DFT results

Calculations on VCaKO4 (Cmcm) with r²SCAN yield a largest on-site spin moment of 0.000 μB.
With PBE+D2, we obtain for AlCuCo (Pm) a magnetic moment per atom of 0.22 Bohr magnetons per atom.
With PBE, we obtain for Ag3CuIn2Sn2 (Pm) a formation enthalpy of 0.03 eV/atom.
With r²SCAN, we obtain for Y4AsO4Cl (P2/m) an electron effective mass m* of 0.70 m_0.
With GFN1-xTB (tight binding), we obtain for SnSiGe (Cm) (+1.6% biaxial strain in the (100) plane) a volume per atom of 26.3 A^3/atom.
Calculations on AgW6 (Fmmm) ((100) in-plane biaxial strain of +0.8%) with PBEsol yield a cell length a of 3.134 Å, a b-axis length of 4.472 Å, a c-axis lattice parameter of 31.97 Å, a mass per unit volume of 17.96 g/cm³, a mean nearest-neighbour distance of 2.718 Å and a shortest Ag–X distance (X in the first shell) of 2.730 Å.
In the lab, unstrained GeO2 (rutile, P42/mnm) shows a band gap of 4.6 eV (single crystal, spectroscopic ellipsometry). With LDA, we obtain for rutile GeO2 (P42/mnm) (+1.6% uniaxial strain along [100]) a calculated E_g of 1.54 eV.
Calculations on ordered In0.5Ga0.5N (P3m1) (+1.5% (0001) biaxial strain, out-of-plane dimension fixed) with r²SCAN (remark: without LO-TO splitting) yield an ω_max(Γ) of 638 cm⁻¹.
With PBE, we obtain for cubic lead hafnium oxide (Pm-3m) a lowest zone-centre optic mode frequency (negative when imaginary) of -103.8 cm⁻¹.
With PET-MAD-S 1.6 (machine-learned potential), we obtain for Sn3Au (Pm-3m) a volume per atom of 23.9 A^3/atom.
Calculations on In2KCSb (P4mm) with LDA (remark: doubtful) yield a mean density of states in a window of roughly ±0.2 eV centred on E_F of 0.308 states/eV per atom.
In experiments on TlBiS2 (R-3m), the band gap is 0.4 eV. Calculations on thallium bismuth disulfide (TlBiS2) (R-3m) with GW (G0W0@PBEsol) yield a calculated E_g of 0.82 eV.
With r²SCAN, we obtain for TiMnLa2S6 (Fm-3m) a calculated E_g of 0.00 eV.
Experimentally, unstrained TiO2 (anatase, I41/amd) has an electron mass of 1 m_e (approximate). Calculations on titania (TiO2) (P6222) ((10-10) in-plane biaxial strain of -2%) with PBE yield an electron effective mass m* of 1.20 m_0.
In the lab, ZrTe2 (P-3m1) shows a formation enthalpy of -294.1 kJ/mol (powder, 298.15 K, fluorine combustion calorimetry). With r²SCAN+rVV10, we obtain for zirconium(IV) telluride (ZrTe2) (P-3m1) (remark: doubtful: it includes the strain energy of another functional's geometry) a formation enthalpy of -1.03 eV/atom.
Measurements on unstrained K2MoCl6 (K2PtCl6 type, Fm-3m) find a = 9.85 Å. With PBEsol, we obtain for potassium hexachloromolybdate(IV) (K2MoCl6) (Fm-3m) ((111) in-plane biaxial strain of +0.75%) a cell length a of 9.720 Å, a mass per unit volume of 2.798 g/cm³, a mean nearest-neighbour distance of 2.600 Å, a shortest Mo–X distance (X in the first shell) of 2.365 Å, a maximum distance from Mo to its first-shell neighbors of 2.365 Å and a (111) out-of-plane strain of -0.494 %.
In experiments on V2O5 (Pmmn), the smallest direct gap is 2.3 eV (powder, diffuse reflectance). Calculations on α-vanadia (Pmmn) with HSE03 yield a calculated minimum direct band gap of 3.331 eV.
With LDA, we obtain for InBAl2As4 (Pm) (-1.6% [100] uniaxial strain) a volume per atom of 20.8 A^3/atom.
With revTPSS, we obtain for ordered CdS0.5Se0.5 (P4/mmm) a calculated E_g of 0.00 eV.
With PBE, we obtain for V3NbSi3Ge (Pm) (remark: doubtful: it includes the strain energy of another functional's geometry) a formation enthalpy of -0.27 eV/atom.
Calculations on HfSeTe (P-6m2) (-1% biaxial strain in the (0001) plane) with rev-vdW-DF2 yield a cell length a of 3.705 Å, a c-axis lattice parameter of 13.60 Å, a mass per unit volume of 7.909 g/cm³, a mean nearest-neighbour distance of 2.792 Å, a shortest Hf–X distance (X in the first shell) of 2.711 Å and a maximum distance from Hf to its first-shell neighbors of 2.872 Å.
With PET-OMat-S+D3(BJ) (machine-learned potential), we obtain for Na5RbS6 (Amm2) ((010) in-plane biaxial strain of +1.5%) a volume per atom of 24.0 A^3/atom.
With PBE, we obtain for PtIrO4 (Cmmm) a maximum distance from O to its first-shell neighbors of 2.039 Å.
With PBEsol, we obtain for lanthanum lutetium oxide (LaLuO3) (P3m1) a hole effective mass (harmonic mean over directions) of 1.139 m_0.
Calculations on AlGaInP3 (P3m1) (P3m1 ordering, 33% unlike pairs) with MACE-MPA-0 (machine-learned potential) yield a volume per atom of 22.7 A^3/atom.
With r²SCAN, we obtain for Ruddlesden-Popper distrontium titanate a hole effective mass (harmonic mean over directions) of 1.500 m_0.
Calculations on VTaBe2B2 (P-6m2) with MACE-MPA-0 (machine-learned potential) yield a shear modulus (VRH average) of 250.8 GPa, a Hill-averaged Young's modulus of 595.8 GPa, an elastic tensor component C11 of 683.2 GPa, an elastic tensor component C12 of 161.4 GPa, an elastic tensor component C13 of 178.8 GPa and an elastic tensor component C33 of 486.0 GPa.
Calculations on gallium(II) selenide (GaSe) (P63/mmc) ((11-20) in-plane biaxial strain of +3%) with PBE yield a (11-20) out-of-plane strain of -1.731 %.
Calculations on ordered PbS0.25Se0.75 (P4/mmm) with PET-OMat-S (machine-learned potential) yield a volume per atom of 29.3 A^3/atom.
Calculations on ordered BaZr0.5Ti0.5O3 (P4mm) ((001) in-plane biaxial strain of -3%) with PBEsol yield a lowest zone-centre optic mode frequency (negative when imaginary) of 62.44 cm⁻¹, a direction-averaged optical dielectric constant of 5.294, a mean long-wavelength refractive index of 2.301 and a refractive index difference n_e − n_o of -0.114.
When AlSb (F-43m) is measured, the volume is 28.86 Å³/atom (diffraction). Calculations on AlSb (F-43m) with RPBE yield a volume per atom of 30.9 A^3/atom.
Calculations on La2Ru3Fe3Si4 (P2/m) (-1.5% uniaxial strain along [010], other dimensions held) with r²SCAN yield a calculated E_g of 0.00 eV.